Compound  Symmetry  System  Functional  Remark  Result  experimental value
NaLiS2  P-6m2  -  DFT (PBE)  -  hole mass (harmonic mean over directions) 1.556 m_e; energy relative to the P3m1 order with 50% unlike pairs 0.250 meV/atom  -
Ta2Nb2WC5  R-3m  -  PET-OMat-S (machine-learned potential)  -  volume 11.2 Å³ per atom  -
YScGaN₃  No. 156  -3.6% equibiaxial strain in (0001)  revPBE+SOC  -  computed smallest direct gap 1.539 eV  -
L12 FeNi₃  No. 221  -  AM05  -  density of states within about 0.2 eV of the Fermi level 0.716 states/eV per atom; mean Fermi velocity 3.089 10⁵ m/s; spin polarisation near the Fermi level -56.56 %; largest spin moment on one atom 2.849 μB  ordered moment 2.75 μB (for Fe, neutron diffraction)
LuNbO₄  No. 13  -  HSE06@PBE  -  computed band gap 5.47 eV  -
LaRh3B  Pm-3m  +2.25% uniaxial strain along [001], other dimensions held  DFT (PBE)  -  computed band gap 0.00 eV  unstrained LaRh3B (Pm-3m): band gap 0 eV (a metal, no gap)
TiGe  P63/mmc  -  DFT (PBEsol)  -  density of states within about 0.2 eV of the Fermi level 0.480 states/eV per atom; mean Fermi velocity 3.196 10⁵ m/s  -
TaNb₅As₂P₄  No. 44  +1% [001] uniaxial strain, lateral dimensions fixed  SevenNet-0 (machine-learned potential)  -  energy relative to the unstrained cell 1.191 meV/atom; uniaxial stress, positive in tension 2.232 GPa  -
Pb₄S₂SeTe  No. 160  -1% equibiaxial strain in (0001)  DFT (PBE)  -  volume 29.5 Å³ per atom  -
L10 AuCu  -  -  MACE-MPA-0 (machine-learned potential)  -  volume 15.1 Å³ per atom  volume 14.39 Å³/atom (diffraction)
CoP  No. 187  -  DFT (r2SCAN)  -  density of states within about 0.2 eV of the Fermi level 0.710 states/eV per atom; mean Fermi velocity 3.925 10⁵ m/s; energy relative to the Pnma structure 265.5 meV/atom  -
InGaAlN₃  No. 156  -  DFT (PBE)  doubtful  hole mass (harmonic mean over directions) 0.366 m_e  -
trilayer nickelate La₄Ni₃O₈  -  +2% biaxial strain in (001), no Poisson relaxation  CHGNet 0.3.0 (machine-learned potential)  -  energy relative to the unstrained cell 8.526 meV/atom; mean in-plane stress, positive in tension 4.642 GPa  -
InAlPSb  No. 160  +2% equibiaxial strain in (0001)  DFT (LDA)  -  lowest optical phonon at the zone centre (negative if imaginary) 52.47 cm⁻¹  -
phenacite-type Ge₃N₄  -  +1% equibiaxial strain in (0001)  DFT (PBEsol)  -  volume 12.6 Å³ per atom  -
Cs2PdCuF6  Fm-3m  -  DFT (PBE)  -  formation energy -1.92 eV per atom  -
Zr₃TaS₈  No. 10  -  PBE+D3(BJ)  -  formation energy -1.54 eV per atom  -
InGa₃Al₂Sb₆  No. 156  -  DFT (r2SCAN)  -  density 5.093 g/cm³; mean distance to the nearest neighbour 2.674 Å; lattice constant a 4.400 Å; lattice constant c 21.56 Å; mean distance from the Sb site to its 4 nearest neighbours 2.695 Å  -
WMoP₂As₂  No. 8  +2% [001] uniaxial strain, lateral dimensions fixed  AM05  -  computed band gap 0.00 eV  -
ordered Ge₂.₅Si₀.₅N₄  No. 166  +3% equibiaxial strain in (0001)  PET-OMat-S+D3(BJ) (machine-learned potential)  -  energy relative to the unstrained cell 29.63 meV/atom; mean in-plane stress, positive in tension 15.25 GPa  -
GeSb₂Se₄  -  2D sheet, in-plane εxx = εyy = -0.75%  DFT (LDA)  doubtful  ionization potential 5.70 eV  -
Eu₄Ag₃InAs₄  No. 187  -  DFT (LDA)  -  lattice constant a 4.464 Å; lattice constant c 15.38 Å; density 8.424 g/cm³; mean distance to the nearest neighbour 2.769 Å; shortest distance from As to its first shell of neighbours 2.577 Å; longest distance from As to its first shell of neighbours 2.581 Å  -
CaPbTe2  P4/mmm  +2.4% biaxial strain in the (001) plane, other dimensions held  DFT (LDA)  -  mean electron effective mass 0.13 electron masses  -
BaTaSbO₆  No. 216  -  GW (G0W0@PBE)  -  computed band gap 4.41 eV  -
cristobalite-type BAsO4  I-4  +1% biaxial strain in the (110) plane  PET-MAD-S 1.6+D3(BJ) (machine-learned potential)  -  energy relative to the unstrained cell 0.968 meV/atom; mean in-plane stress, positive in tension 1.359 GPa  -
Li₂PbGeS₄  No. 121  -  DFT (PBEsol)  -  computed band gap 2.19 eV  optical gap 2.41 eV (reported as an indirect gap, at an unstated temperature)
wurtzite HgS  P63mc  on the lattice of CdS  PBE0  -  computed band gap 1.16 eV  unstrained HgS (hexagonal, P3121): band gap 2.0 eV (300 K)
MgCd₂Co₃O₆  No. 156  -  DFT (PBE)  -  computed band gap 0.00 eV  -
ordered Mg₀.₅Zn₀.₅Se  No. 156  -  DFT (PBEsol)  -  lowest optical phonon at the zone centre (negative if imaginary) 50.13 cm⁻¹; mean electronic relative permittivity 5.978  -
CaPb₂Bi₂  No. 164  -  DFT (PBE)  -  density of states within about 0.2 eV of the Fermi level 0.415 states/eV per atom  -
MgNbPBr  Pmm2  on the lattice of MgVPBr  DFT (PBEsol)  -  density of states within about 0.2 eV of the Fermi level 1.037 states/eV per atom; mean Fermi velocity 1.953 10⁵ m/s  -
Zn₂SnGeN₄  No. 7  -0.75% [001] uniaxial strain  PET-MAD-S 1.6 (machine-learned potential)  -  volume 12.4 Å³ per atom  -